Simulation summary

PBE run on ε-Fe3N finished: mean density of states in a window of roughly ±0.4 eV centred on E_F = 0.862 states/eV per atom, spin polarization near the Fermi level = -43.51 %, largest atomic spin magnetic moment = 2.081 μB [measured: ordered moment = 2.2 μB (powder, for Fe, 4.2 K, time-of-flight neutron diffraction)]
HSE06@PBE run on (010) Ta2O5 surface (Cmmm, #65), 6.5 Å thick film finished: electron affinity = 3.04 eV [measured: Ta2O5 (phase not stated): electron affinity = 3.3 eV]
PBE run on Mg3ZnO4 (P2_1/m, #11), F at the O position (next to 3 Mg and 3 Zn), substituted fraction x = 1/16 finished: lattice parameter along the a axis = 5.281 Å, b = 3.039 Å, unit-cell edge length c = 10.12 Å, mean distance between the dopant and its 6 nearest neighbours = 2.263 Å, per-atom volume change ΔV/V_0 = 2.530 %
MACE-MPA-0 (machine-learned potential) run on SnGe2SeTe2 (P3m1), (11-20) surface, 4.2 Å film finished: γ_surf = 0.18 J m-2
HSE06 run on MgO, (001)-cut slab, slab thickness of about 10 Å finished: electron affinity = 1.39 eV
LDA run on NaLiNb2Br12 (Pc, #7), S at the Br position (site 4 of 12), substituted fraction x = 1/24 finished: total spin magnetic moment of the cell = 1 μB, largest atomic spin magnetic moment = 0.403 μB
revPBE run on (110) Mo surface (Im-3m, #229), 4.4 Å thick film finished: calculated electronic band gap = 0.00 eV [measured: bulk Mo (Im-3m): band gap = 0 eV (a metal, no gap)]
WC run on defect chalcopyrite CdAl2S4 (I-4), Si substituting for Al (site 1 of 2), 25% Si finished: calculated largest gap near E_F = 2.115 eV, calculated HOMO-LUMO gap = 0.000 eV [measured: undoped CdAl2S4 (I-4): band gap = 3.82 eV (single crystal, 295 K, transmittance and reflectance)]
PBEsol run on Y2AgAuTi4O12 (Pm, #6) (remark: doubtful) finished: harmonic average of the effective mass of holes over crystal directions = 5.525 m₀
r2SCAN run on (11-20) HfNbW2C3 surface (R3m, #160), 4.7 Å thick film finished: mean density of states in a window of roughly ±0.2 eV centred on E_F = 0.510 states/eV per atom
PBEsol run on RuPd2NiGe2 (P-4m2, #115) finished: mean density of states in a window of roughly ±0.2 eV centred on E_F = 0.755 states/eV per atom, G_VRH = 43.01 GPa, VRH-averaged elastic modulus E = 119.8 GPa, C11 = 208.2 GPa, C12 = 168.6 GPa, C13 = 162.4 GPa
PBE run on (11-20) KYS2 surface (R-3m, #166), 4.1 Å thick film finished: valence band maximum below the vacuum level = 5.33 eV